Simulation summary

* PbCo$_{2}$Nb (Fm$\bar{3}$m), keeping the NbCo$_{2}$Sn lattice: r²SCAN DOS near E$_{F}$ (about ±0.2 eV) 0.444 states/eV per atom, ⟨v$_{F}$⟩ 2.869 10⁵ m/s, DOS spin polarization near E$_{F}$ 89.65 %, maximum local spin moment 1.411 μ_B
* BiInAu$_{2}$Pt (P3m1): PBEsol DOS near E$_{F}$ (about ±0.2 eV) 0.447 states/eV per atom
* InPd$_{4}$Cu (Cmmm): vdW-DF-cx DOS near E$_{F}$ (about ±0.2 eV) 0.387 states/eV per atom
* Ga$_{2}$CuPd$_{4}$Mn (P4/mmm): LDA DOS near E$_{F}$ (about ±0.4 eV) 0.416 states/eV per atom, maximum local spin moment 3.495 μ_B
* Mn$_{2}$CuO$_{4}$ (Fd$\bar{3}$m), parallel (FM) spin order: SOGGA11 V/N 10.1 Å^3/atom; vs expt.: Mn2CuO4 (Fd-3m): volume 10.25 Å³/atom (diffraction)
* YLaO$_{2}$Te (I4mm), ε$_{biax}$ = -1.6% in the (001) plane: r2SCAN+rVV10 V/N 20.1 Å^3/atom
* beta-InSe (P6$_{3}$/mmc), ε$_{biax}$ = +1% in the (0001) plane: rev-vdW-DF2 (remark: without LO-TO splitting) highest-frequency Γ mode without LO–TO splitting 215 cm^-1; vs expt.: unstrained InSe (P63/mmc): highest zone-centre phonon 227 cm⁻¹ (micro-Raman at room temperature)
* ordered Ta$_{0.5}$Nb$_{0.5}$W$_{3}$ (Cmmm): r²SCAN theoretical density 17.48 g/cm3, average nearest-neighbour interatomic distance 2.768 angstrom, unit-cell parameter a 6.395 angstrom, unit cell dimension b 19.18 angstrom, lattice parameter c 6.399 angstrom